PET-OMAD-S (machine-learned potential) predicts that Sn2CuAg5 (Pmm2) (ε_biax = -1% in the (100) plane) has a volume of 17.3 Å³ per atom. SevenNet-0 (machine-learned potential) gives Zr3TiS8 (Pmm2) (remark: doubtful: it relaxed to a cell whose proportions differ from the given one's by over 8%) a volume of 26.9 Å³ per atom. GGA-PBE gives MnFe (Pm-3m) a volume of 11.1 Å³ per atom. GGA-PBE predicts that bcc tantalum metal has a volume of 18.3 Å³ per atom. Experimentally, it has a volume of 18.01 Å³/atom (diffraction).